crystal & space group & system & method & remark & magnetic moment per atom [Bohr magnetons per atom] & expt. \\
\hline
Co3Au & Pm-3m & - & r2SCAN meta-GGA & - & 1.45 & - \\
Mn2TaNbO7 & Cmc21 & - & PBE+U & - & 0.00 & - \\
CoAg & P-6m2 & -1% uniaxial strain along [11-20] & DFT (PBE) & - & 0.87 & - \\
Fe4Ni & Fmmm & - & DFT (PBEsol) & - & 1.91 & Fe0.8Ni0.2 (alloy): saturation moment per atom = 2.22 μB \\
Zr2Co2In & P4/mbm & - & DFT (PBE) & - & 0.00 & - \\
TiPbPBr & - & sheet, on the lattice of ZrPbPBr & DFT-LDA & - & 0.00 & - \\
Mn2PBr & R-3m & on the lattice of Mn2PCl & DFT (PBE) & - & 0.00 & - \\
La3Co4Ge4 & Immm & - & DFT (PBE) & - & 0.00 & - \\
MnFeNi6 & P4/mmm & (110) plane strained biaxially by +2.4% & DFT (PBEsol) & - & 1.21 & - \\
Fe3Sn & Pm-3m & lattice fixed to that of Fe3Ga & DFT (PBEsol) & - & 1.55 & Fe3Sn (P63/mmc): net moment = 1.7 μB/atom (at 2 K, by SQUID magnetometry, on a single crystal) \\
VMnFe4 & P-6m2 & (0001) plane strained biaxially by +3% & rev-vdW-DF2 & doubtful & 1.18 & - \\
IrMn & P4/mmm & - & PW91 & - & 0.00 & - \\
La2MnSbO7 & Imma & - & r2SCAN meta-GGA & - & 0.36 & - \\
RhCoNi2 & C2/m & - & DFT (PBE) & - & 0.95 & - \\
VNbO4 & Cmmm & at 4 GPa & r2SCAN meta-GGA & - & 0.32 & - \\
CdCoAs2O7 & C2/c & - & r2SCAN meta-GGA & - & 0.00 & - \\